DFT results

GeSi₂N₄ [Cc], neutral silicon vacancy (site 1 of 2), 28-atom supercell by GGA-PBEsol => net spin moment of the cell 4 μB, largest spin moment on one atom 0.458 μB
ordered Ti₂TaMo₀.₅W₀.₅Si₄ [Amm2] by SCAN => computed band gap 0.00 eV
GaNb₂C [P6₃/mmc], (10-10) surface plane, t_film = 5.4 Å by DFT-LDA => density of states within about 0.2 eV of the Fermi level 0.530 states/eV per atom
MnP-type NiSi [Pnma], (001) surface plane, t_film = 13.8 Å by GGA-PBE => work function 4.40 eV [observed: NiSi (Pnma): work function 4.82 eV]
elpasolite CrKRb₂F₆ by GGA-PBE => lattice constant a 8.965 Å, density 3.467 g/cm³, mean distance to the nearest neighbour 2.246 Å, shortest distance between two atoms 1.934 Å [observed: a = 8.817 Å (diffraction)]
In₂S₃ [R-3c], (10-11) surface plane, t_film = 5.5 Å by GGA-PBE => surface energy 0.27 J/m²
CeLa₃ [Pm-3m] by r2SCAN+SOC => density of states within about 0.4 eV of the Fermi level 2.588 states/eV per atom, energy of mixing from Ce and La in the Fm-3m structure 89.44 meV/atom
rutile GeO₂ [P4₂/mnm], (100) surface plane, t_film = 6.6 Å by GGA-PBEsol => electron affinity 6.07 eV
LuLaNa₂S₄ [C2/m], (010) surface plane, t_film = 6.1 Å by PET-OMat-S+D3(BJ) (machine-learned potential) => surface energy 1.07 J/m²
antifluorite PtK₂Cl₆ [Fm-3m], (111) surface plane, t_film = 5.8 Å by HSE06@PBE => ionization potential 7.85 eV
NiPtCoFe₃ [P3m1], (11-20) surface plane, t_film = 4.0 Å by DFT-LDA => computed band gap 0.00 eV
HfZr2TiN4 [P2/m] by GGA-PBEsol => lattice constant a 5.446 Å, lattice constant b 3.154 Å, lattice constant c 5.482 Å
L1₂-ordered Pt₃Ag, (111) surface plane, t_film = 9.1 Å by r2SCAN+rVV10 => work function 5.37 eV
scheelite-type WPbO₄ by GGA-PBE => formation energy -1.94 eV per atom [observed: formation enthalpy -268.1 kcal/mol (stolzite)]
TiNbCo4 [F-43m], V substituting for Nb, 1 in 4 by GGA-PBE => substitution energy 0.47 eV
Nb3CN2 [P-6m2], neutral N vacancy, 24-atom cell by r²SCAN => density of states within about 0.4 eV of the Fermi level 0.334 states/eV per atom